DFT results

compound, space group, system, measured, functional, remark, result
Mg3ZnO4, Pmmm, +1% biaxial strain in the (100) plane, -, LDA, -, strain energy Es 2.212 meV per atom; average of the two in-plane principal stresses (tension taken as positive) 3.834 GPa
Rb2MnFeC6N6, Fm-3m, on the lattice of Cs2MnFeC6N6, -, mBEEF, "doubtful: a control may not isolate what it is meant to, or may not be quite as described", max. atomic spin moment ms 4.433 μB
hexagonal ZrO, -, at 10 GPa, -, mBEEF, -, "near-Fermi-level density of states (DOS, window half-width ≈ 0.2 eV) 0.026 states/eV per atom"
Al₄RhCoIr, #38, -, -, BEEF-vdW, -, volume 14.5 A^3/atom
Ni2Ge, P4/nmm, +2% biaxial strain in the (001) plane, -, MACE-MPA-0 (machine-learned potential), -, volume 12.8 A^3/atom
Ir₇OsNi₂Fe₂, #35, -, -, GGA-PBEsol, -, "near-Fermi-level density of states (DOS, window half-width ≈ 0.4 eV) 1.109 states/eV per atom; spin polarization near the Fermi level 0.43 %; max. atomic spin moment ms 2.455 μB"
HfMnIr2, Fm-3m, -, -, HSE03, -, volume 15.9 A^3/atom
SnIn₃Au₂Ag₁₀, #47, -, -, GGA-PBEsol, -, theoretical band-gap energy 0.00 eV
Ca₃SiO, #74, -2% axial strain in the [100] direction, "unstrained Ca3SiO (Imma): band gap 0.87 eV (powder, diffuse reflectance)", evGW@r²SCAN, -, theoretical lowest direct band-gap energy E_dir 0.892 eV
Rh3Co4Ni, Pm, +6.75% shear strain between [100] and [010], -, GGA-PBEsol, -, "near-Fermi-level density of states (DOS, window half-width ≈ 0.2 eV) 1.420 states/eV per atom; spin polarization near the Fermi level -18.36 %; max. atomic spin moment ms 1.745 μB; strain energy Es 11.45 meV per atom; shear component of the stress tensor 4.763 GPa"
Sn2Pb3Se3Te2, R-3m, -, -, HSE06, doubtful: it includes the strain energy of another functional's geometry, ΔEf -0.45 eV atom⁻¹
C₁₀HgMn₂O₁₀, #2, -, -, rVV10, -, minimum optical phonon frequency ω_min at the Γ point (imaginary modes negative) 45.92 cm^-1
BiCd₂PS₆, #36, -, -, SevenNet-0+D3(BJ) (machine-learned potential), -, volume 22.4 A^3/atom
C₈H₂₀Cu₂I₂N₄S₄, #2, "(010) biaxial strain, ε = +1.5%", "unstrained C8H20Cu2I2N4S4 (P-1): volume 12.75 Å³/atom (296 K, diffraction)", rVV10, doubtful: the cell isn't fully relaxed, volume 12.4 A^3/atom
zircon-type VLuO₄, -, +1% axial strain in the [110] direction, -, r²SCAN, doubtful, hole conductivity effective mass (directional harmonic mean) 6.539 m0
AgPSe, #62, -, -, LDA, doubtful: it includes the strain energy of another functional's geometry, ΔEf 0.01 eV atom⁻¹
CuKCs₄O₂Se, #123, -, -, SCAN+rVV10, doubtful, hole conductivity effective mass (directional harmonic mean) 2.098 m0
V2Sn2S7Se, P3m1, -, -, r²SCAN+rVV10, -, "near-Fermi-level density of states (DOS, window half-width ≈ 0.4 eV) 0.356 states/eV per atom; spin polarization near the Fermi level 86.07 %; max. atomic spin moment ms 1.278 μB"
SrGeTe2, P4/mmm, on the lattice of CaGeTe2, -, TASK, -, electron effective mass 0.08 m0
HgYCsSe₃, #63, +1.5% axial strain in the [010] direction, "unstrained HgYCsSe3 (orthorhombic, Cmcm): band gap 2.54 eV (single crystal, (001) face, measured on (001) crystal face)", AM05, -, theoretical lowest direct band-gap energy E_dir 1.415 eV
SnIrZrLi, #216, -, -, LDA, without LO-TO splitting, highest Γ-point phonon frequency 389 cm^-1
In₂Ag₃Cu₃, #166, -, -, HLE17, -, theoretical band-gap energy 0.00 eV
Ag2CoSiTe4, I-42m, -, -, r²SCAN, -, ΔEf -0.07 eV atom⁻¹
TaZrSrBaO₆, #129, shear strain of +0.75% between the [001] and [110] directions, -, r²SCAN-L, -, theoretical band-gap energy 0.00 eV
ordered Hf₀.₇₅Ti₀.₂₅RhAs, #6, -, -, optB88-vdW, "doubtful: the average over energy may be far from the value at the Fermi level itself, and can even change the other way", "near-Fermi-level density of states (DOS, window half-width ≈ 0.4 eV) 0.327 states/eV per atom"
GaYO₃, #221, -, -, BEEF-vdW, without LO-TO splitting, highest Γ-point phonon frequency 714 cm^-1
Ir₂FeHf₃, #123, "(001) biaxial strain, ε = +1.2%", -, r²SCAN, -, volume 17.0 A^3/atom
SrCaMgH6, P3m1, -, -, GGA-PBEsol, -, theoretical lowest direct band-gap energy E_dir 2.897 eV
Pb₄SrTe₂Se₃, #8, -, -, PET-OMat-S (machine-learned potential), -, volume 32.6 A^3/atom
Bi₄In₂CuAg, #156, -, -, PET-OMat-S (machine-learned potential), -, bulk modulus B0 44 GPa
scheelite-type MoBaO₄, -, "(001) biaxial strain, ε = +1.5%", -, r²SCAN, -, strain energy Es 2.163 meV per atom; average of the two in-plane principal stresses (tension taken as positive) 1.516 GPa
Mn₂Ag₂NiO₆, #146, at 4 GPa, -, GGA-PBEsol, -, max. atomic spin moment ms 2.657 μB